Calculated properties

FeSi-type RuGe
functional: HSE06 hybrid DFT
theoretical band gap E_g: 0.62 eV
experimental value: band gap 0.15 eV (B20 cubic, ceramic, electrical resistivity)

hexagonal CuLa3GeSe7 (space group P6_3, hexagonal), based on the r²SCAN-rVV10 crystal structure
functional: an optimally tuned hybrid with spin-orbit coupling
theoretical band gap E_g: 2.32 eV
experimental value: band gap 2.0 eV (hexagonal, approximate value)

rock salt KI, based on the r²SCAN-rVV10 crystal structure
functional: G0W0 from HSE06
theoretical band gap E_g: 6.76 eV
experimental value: band gap 6.2 eV (rocksalt)

monoclinic Nb2Cs3AsSe11 (space group Cc, monoclinic), based on the r²SCAN-rVV10 crystal structure
functional: B3LYP
theoretical band gap E_g: 2.33 eV

cubic SnCsCl3 (space group Pm-3m, cubic), based on the r²SCAN-rVV10 crystal structure
functional: DD-r²SCANH with spin-orbit coupling
theoretical band gap E_g: 1.14 eV
experimental value: band gap 2.83 eV (cubic perovskite, powder, 300 K, UV-visible diffuse reflectance)

orthorhombic LuLa3Se6 (space group Pnnm, orthorhombic), based on the r²SCAN-rVV10 crystal structure
functional: HISS
theoretical band gap E_g: 1.28 eV
experimental value: band gap 1.26 eV (powder, diffuse reflectance)

GaV4S8 (space group F-43m)
functional: AM05
theoretical band gap E_g: 0.00 eV
experimental value: band gap 0.2 eV (single crystal, 300 K, extrapolation of the optical conductivity edge)

monoclinic FeK2Ge3Se8 (space group P2_1, monoclinic), based on the r²SCAN-rVV10 crystal structure
functional: r²SCANh
theoretical band gap E_g: 1.72 eV
experimental value: band gap 1.95 eV (monoclinic)

marcasite-type OsSb2, using the r²SCAN-relaxed structure
functional: G0W0 from HSE06
theoretical band gap E_g: 0.79 eV
experimental value: band gap 0.21 eV (powder, 298 K, diffuse reflectance)

orthorhombic CuEr2BaO5 (space group Pnma, orthorhombic)
functional: HSEsol
remark: 4f levels left out
theoretical band gap E_g: 3.69 eV

sapphire (Al2O3), using the r²SCAN-relaxed structure
functional: LAK
theoretical band gap E_g: 7.45 eV
experimental value: optical gap 8.7 eV (alpha (corundum), optical absorption)

monoclinic CuP2 (space group P2_1/c, monoclinic)
functional: r²SCANh
theoretical band gap E_g: 1.53 eV
experimental value: band gap 1.51 eV (optical absorption edge at room temperature)

spinel Cr2ZnS4
functional: r²SCAN0
theoretical band gap E_g: 2.72 eV

α-NaSbS2
functional: r2SCAN meta-GGA
theoretical band gap E_g: 1.20 eV
experimental value: band gap 1.73 eV (monoclinic, powder, 300 K, UV-Vis diffuse reflectance)

rock salt PbSe (space group Fm-3m, cubic)
functional: BLYP
theoretical band gap E_g: 0.69 eV
experimental value: band gap 0.27 eV (approximate)

defect pyrochlore AgSbO3, using the r²SCAN-relaxed structure
functional: LC-ωPBE
theoretical band gap E_g: 7.62 eV
experimental value: optical gap 2.3 eV (at room temperature, by spectroscopic ellipsometry, on a polished pressed pellet)